Simulation summary

PrNi2Sb2 (I4/mmm), at a pressure of 1.5 GPa
functional: PBE
remark: not the ground state
change in cell volume: -1.689 %

Hf2GeSi3 (C2)
functional: r2SCAN
remark: doubtful: it includes the strain energy of another functional's geometry
ΔE_f: -0.45 eV/atom

Zn2SeTe (P-6m2)
functional: PBEsol
D(E) averaged from about 0.2 eV below to about 0.2 eV above E_F: 0.229 states/eV per atom
mean magnitude of the group velocity on the Fermi surface: 5.180 10⁵ m/s

PdCoOS (R3m)
functional: PBEsol+U
remark: doubtful
D(E) averaged from about 0.2 eV below to about 0.2 eV above E_F: 0.249 states/eV per atom

Pt3S3Te2Se, 2D form, strained +2% along both in-plane axes
functional: r2SCAN+rVV10
remark: doubtful
electron affinity: 3.96 eV

1T-TiTe2 (P-3m1)
functional: rVV10
remark: without LO-TO splitting
ω_max(Γ): 249 1/cm

W4GaAlC2 (P-6m2)
functional: MACE-MPA-0 (machine-learned potential)
remark: without LO-TO splitting
ω_max(Γ): 396 1/cm

InScAl2O6 (P21/c), biaxially strained by +1% in the (001) plane
functional: r2SCAN
strain energy: 1.947 meV atom⁻¹
avg. in-plane stress (+ = tension): 2.805 GPa

Tl2Ga2SeTe3 (Cmmm)
functional: PET-OMAD-S (machine-learned potential)
Hill-averaged shear modulus G_H: 13.95 GPa
modulus of elasticity (Hill average): 35.75 GPa
largest normal-mode wavenumber at the simulation cell's Brillouin-zone center: 239.4 1/cm
E − E(Fmm2 ordering): -1.364 meV atom⁻¹
VRH Poisson's ratio: 0.282
longitudinal sound velocity v_l (polycrystalline): 2.498 km s⁻¹

MnCoNi (I4mm)
functional: LDA
D(E) averaged from about 0.4 eV below to about 0.4 eV above E_F: 1.306 states/eV per atom
maximum atom-resolved spin moment: 1.869 μ_B

LiInAuSn (F-43m)
functional: PET-OMat-S (machine-learned potential)
lowest zone-centre optic mode frequency (negative when imaginary): 58.63 1/cm

Ta6Fe8Ni8Ge7 (Fm-3m)
functional: PBE
ΔE_f: -0.27 eV/atom

SnTiO2S (P4/mmm)
functional: PBE
D(E) averaged from about 0.2 eV below to about 0.2 eV above E_F: 0.080 states/eV per atom

TaMoSTe3 (P3m1)
functional: r2SCAN+rVV10
D(E) averaged from about 0.2 eV below to about 0.2 eV above E_F: 0.572 states/eV per atom

B2 CoAl
functional: PBE
lattice parameter a: 2.857 Å
density: 6.118 g/cm^3
mean nearest-neighbour distance: 2.474 Å
minimum nearest-neighbour distance for Co: 2.474 Å
experiment: a = 2.862 Å (CsCl type), density 6.1 g/cm³

zinc-blende GaSb (F-43m), fixed AlSb cell
functional: PET-MAD-S 1.6 (machine-learned potential)
Hill-averaged shear modulus G_H: 27.98 GPa
modulus of elasticity (Hill average): 69.08 GPa
stiffness matrix element C11: 69.05 GPa
stiffness matrix element C12: 30.54 GPa
stiffness matrix element C44: 35.94 GPa
VRH Poisson's ratio: 0.235
experiment: unstrained GaSb (F-43m): shear modulus 34.2 GPa (isotropic average of measured elastic constants), C11 88.5 GPa (single crystal, 298 K, adiabatic), C12 40.3 GPa (at 298 K, from ultrasonic wave velocities), Poisson's ratio 0.248 (isotropic average of measured elastic constants); unstrained GaSb (cubic, F-43m): Young's modulus 76 GPa (298 K), C44 43.2 GPa